ScZn2CuSe4 [I-42m], (001) biaxial strain, ε = -1%; PBE; energy relative to the unstrained structure: 1.036 meV atom⁻¹
Rh2LaAs2 [P4/nmm]; PBE; atomic volume: 18.9 Å3/atom
B1 lithium chloride, (110) biaxial strain, ε = +0.8%; PBEsol; energy relative to the unstrained structure: 0.358 meV atom⁻¹; ⟨σ∥⟩ (tension positive): 0.594 GPa
CdPbSSe [P3m1]; PET-MAD-S 1.6 (machine-learned potential); formation enthalpy: -0.61 eV per atom
CdMnTe2 [P4/mmm]; PET-OMat-S (machine-learned potential) (remark: not the ground state); atomic volume: 26.9 Å3/atom
4H-metallic silver [P63/mmc], (0001) biaxial strain, ε = +2.4%; PET-OMat-S (machine-learned potential); atomic volume: 18.3 Å3/atom; vs measured: unstrained Ag (P63/mmc): volume 18.04 Å³/atom (diffraction)
NiCo2S4 [Fd-3m], +1.5% biaxial strain in the (001) plane; CHGNet 0.3.0 (machine-learned potential); energy relative to the unstrained structure: 1.209 meV atom⁻¹; ⟨σ∥⟩ (tension positive): 0.925 GPa
Sn2GeSiO8 [Cmmm], -1.2% uniaxial deformation along [001]; GW (G₀W₀@PBE); calculated smallest direct gap: 3.318 eV
PdMg6Sb [Amm2]; r2SCAN; density of electronic states g(E) within roughly 0.2 eV on either side of the Fermi level: 0.408 states/eV per atom
CaPbSb4O12 [P-31m]; PBE; calculated bandgap energy: 1.89 eV
CuCsCl2 [Cmcm]; PET-OMat-S (machine-learned potential) (remark: without LO-TO splitting); highest-frequency Γ mode without LO–TO splitting: 252 1/cm
ZrCoBi [F-43m]; PBE; electron effective mass: 1.68 m_e
layered lithium chromite; PBEsol (remark: not the ground state); atomic volume: 8.7 Å3/atom; vs measured: volume 8.76 Å³/atom (diffraction)
Al3TaLaBa3O12 [Amm2]; PBEsol; crystallographic density Dx: 6.891 g/cm^3; average nearest-neighbor distance: 2.093 angstrom; cell length a: 3.951 angstrom; unit-cell parameter b: 11.07 angstrom; unit-cell parameter c: 11.07 angstrom; average distance from the Ba site to its 12 nearest neighbors: 2.804 angstrom
HfCaO2F2 [R3m], -0.8% uniaxial deformation along [11-20]; PBE; energy relative to the unstrained structure: 0.290 meV atom⁻¹; uniaxial normal stress (compression negative): -0.966 GPa
CrCo2Si Heusler alloy; RPBE; density of electronic states g(E) within roughly 0.2 eV on either side of the Fermi level: 0.555 states/eV per atom; average vF: 1.990 10⁵ m/s; spin polarization near the Fermi level: 99.96 %; largest atomic spin magnetic moment: 1.978 Bohr magnetons
InAlO3 [R-3c]; PBE; electron effective mass: 0.28 m_e
Ru2ReYSi2 [Cmmm], +1% uniaxial deformation along [100]; PBE (remark: doubtful); density of electronic states g(E) within roughly 0.2 eV on either side of the Fermi level: 0.819 states/eV per atom
MoCoSi [P-62m], -0.75% uniaxial strain along [11-20]; WC; density of electronic states g(E) within roughly 0.2 eV on either side of the Fermi level: 1.122 states/eV per atom
L10 CuNi [P4/mmm], (001) biaxial strain, ε = -2.4%; r2SCAN; average vF: 3.448 10⁵ m/s; energy relative to the unstrained structure: 8.270 meV atom⁻¹; ⟨σ∥⟩ (tension positive): -5.798 GPa
TiHfN2 [P4/mmm]; LDA; atomic volume: 10.3 Å3/atom
Ti2ZrHfO8 [Pmm2], +3.6% uniaxial deformation along [001]; HSE06+D3(BJ)-ATM; calculated bandgap energy: 3.73 eV
BaFe2P2O8 [P-1], +2.4% uniaxial strain along [010]; LDA+U; calculated bandgap energy: 0.28 eV; vs measured: unstrained BaFe2P2O8 (R-3): optical gap 1.5 eV (optical spectroscopy)
SiGe3O8 [Pmmm]; RPBE; atomic volume: 9.6 Å3/atom